Simulation summary

| crystal | symmetry | system | method | remark | result | measured |
|---|---|---|---|---|---|---|
| chalcopyrite copper indium ditelluride | - | - | r2SCAN meta-GGA | - | bulk modulus B 49 GPa | bulk modulus = 36 GPa (chalcopyrite) |
| PrMn₂Ge₂ | I4/mmm, No. 139 | - | r²SCAN, with independent particles | - | k (film, λ = 193 nm) 2.16; film n at 193 nm 1.66 | - |
| orthorhombic InS | Pnnm | - | strained cells' stresses (r²SCAN+rVV10) | - | longitudinal elastic constant supplied to AMSET 63 GPa | - |
| Ni2Rh | Immm | - | DFT (PBEsol) | - | average transport spin polarization P (phonon scattering only) 57 %; max. current spin polarization P_max over all directions (e–ph scattering only) 68 %; absolute value of the average spin polarisation of the phonon-limited current 57 %; intrinsic (phonon-limited) resistivity along the easy transport direction at room temperature 5.73 μΩ-cm | - |
| orthorhombic perovskite sodium metatantalate | Pnma, No. 62 | - | r2SCAN meta-GGA | - | mean atomic volume 11.7 Å3/atom | volume = 12.54 Å³/atom (diffraction) |
| barium hexagallate (BaGa₁₂O₁₉) | - | - | G0W0 with the Bethe-Salpeter equation (from r²SCAN) | - | computed G0W0+BSE optical gap 4.70 eV; lowest zero-momentum exciton energy EX (G0W0/BSE) 4.70 eV; lowest singlet exciton binding energy based on G0W0 quasiparticle energies 0.221 eV | - |
| tetragonal barium tungsten oxide | - | temperature: 1000, phases: crystal | r2SCAN meta-GGA | - | crystal volume V at T = 1000 K from ab initio MD 17.62 Å3/atom | - |
| Zr₃TiGe₄O₁₂ | Pm, No. 6 | (101) slab | r2SCAN meta-GGA | - | E_surf 0.83 J m-2 | - |
| Zr₆N | P-31m, No. 162 | - | phonons alone in r²SCAN, at 300 K | - | mean free path of conduction electrons at room temperature with the r2SCAN meta-GGA 3.5 nm | - |
| HgCd₂S₃ | Imm2, No. 44 | - | r2SCAN meta-GGA | - | computed band gap 0.90 eV | - |
| La₇Rh₅ | Cm, No. 8 | - | r2SCAN meta-GGA | - | bulk modulus B 35 GPa | - |
| TiNb₅ | Cmmm, No. 65 | - | r²SCAN, for the best-conducting or the mean polarisation | above a zero of ε1 at 2.25 eV that is too damped to count | lowest plasmon energy (best-conducting or mean polarization) 10.57 eV | - |
| half-Heusler hafnium nickel stannide | - | (111) slab, NSP calculation | r2SCAN meta-GGA | - | E_surf 1.96 J m-2 | - |
| CsAgCu2Cl4 | I222 | - | r²SCAN+rVV10 | - | mean atomic volume 27.4 Å3/atom | - |
| Li₂PdGe | F-43m, No. 216 | - | r2SCAN meta-GGA | - | mean atomic volume 13.7 Å3/atom | - |
| Ti(SeO₃)₂ | P2₁/c, No. 14 | - | r²SCAN with the gap of HSE06, with independent particles | - | k (film, λ = 633 nm) 0.00; film n at 633 nm 2.09 | - |
| cubic PbZrO3 | Pm-3m | - | PBE0 | - | magnetic moment per atom 0.00 Bohr magnetons per atom | - |
| In₂VO₅ | Pna2₁, No. 33 | - | Boltzmann equation in the hybrid HSE06 | - | relative weight of the Wigner coherence term in κ_lat at room temperature (BTE with the HSE06 hybrid functional) 15.56 %; average phonon linewidth-to-frequency ratio at room temperature from the Boltzmann transport equation with HSE06 3.37 % | - |
| CuZnW₂O₈ | P1, No. 1 | - | HSE06, on the structure from r²SCAN, of the electrons alone, at long wavelengths | - | birefringence Δn 0.206; index of refraction (n) 2.169 | - |
| NiAs-type titanium monosulphide | - | (21-30) slab | DFT (PBEsol) | - | E_surf 1.46 J m-2 | - |
| SrAu₂O₄ | I4₁/a, No. 88 | - | r²SCAN+U | - | bulk modulus B 109 GPa | - |
| CsCuAu₂S₂ | C2/m, No. 12 | - | HSE06 hybrid DFT | - | E_form -0.62 eV/atom | - |
| monoclinic Y₂MoO₆ | - | - | r²SCAN0 | - | mean atomic volume 12.6 Å3/atom | volume = 12.70 Å³/atom (diffraction) |
| spinel MnV₂O₄ | - | - | r2SCAN meta-GGA | - | G-modulus 47 GPa; Young's modulus 129 GPa | - |
| CrTiTaO₆ | P4₂nm, No. 102 | - | Meep, on r²SCAN+U with the gap of HSE06 | - | 365 nm extinction ratio as a wire-grid polarizer 0.4 dB; WGP transmittance at 365 nm 96 % | - |
| La3Ga4Ge4 | P2/m | - | r2SCAN meta-GGA | - | ρ(300 K) for 8 nm × 8 nm wire (r2SCAN, SOC-corrected where applicable) 79.9 μΩ-cm; Drude relaxation time at room temperature (r2SCAN, with any spin-orbit correction) 20.2 fs; ρph(77 K) from Ziman's formula (r2SCAN, with any SOC correction) 7.44 μΩ-cm; plasma energy ħω_p (r2SCAN) 2.45 eV; relative increase in electron-phonon resistivity with temperature at room temperature in r²SCAN (spin-orbit correction included, if any) 0.351 % per K; ρ_max/ρ_min over directions (r2SCAN, SOC-corrected where applicable) 3.49 | - |
| SrAl₂As₂O₇ | R32, No. 155 | - | HSE06, of the electrons alone, at long wavelengths | - | birefringence Δn 0.093; index of refraction (n) 1.683 | - |
| Ca₂Ni₂Cu | Cmce, No. 64 | - | r²SCAN+rVV10, from the optical spectrum | - | free-carrier plasma frequency ωp 3.56 eV | - |
| Pt₂GaSb | Pmn2₁, No. 31 | - | r²SCAN+rVV10, for the best-conducting or the mean polarisation | above a zero of ε1 at 0.74 eV that is too damped to count | lowest plasmon energy (best-conducting or mean polarization) 16.86 eV | - |
| MgZn₄Te₅ | I-4, No. 82 | - | HSE06 hybrid DFT | - | computed min. direct gap 2.42 eV | - |
| TbCdSn | P63/mmc | - | r2SCAN meta-GGA | - | G-modulus 36 GPa; Young's modulus 92 GPa | - |
| Sb₂AsS₂ | C2/m, No. 12 | - | HSE06+D3 | - | computed band gap 0.37 eV | - |